Formula & Space group & Functional & Result & experimental value \\
\hline
NdNiGa$_{2}$ & Cmmm, no. 65 & r2SCAN meta-GGA & cell volume per atom 19 Å³ per atom & volume 19.02 Å³/atom (diffraction) \\
ordered PbTe$_{0.5}$Se$_{0.5}$ & R$\bar{3}$m, no. 166 & r2SCAN+rVV10 & calculated bandgap energy 0.8 eV & PbTe0.5Se0.5 (alloy, Fm-3m): band gap 0.3 eV (300 K, optical gap) \\
BaY$_{3}$In$_{4}$ & P4/mmm, no. 123 & DFT (PBE) & E$_{form}$ -0.5 eV/atom & - \\
Os$_{2}$Ir$_{2}$Pt & R$\bar{3}$m, no. 166 & DFT (PBEsol) & calculated density 22.46 g/cm^3; N(E$_{F}$) 0.75 per eV per atom & - \\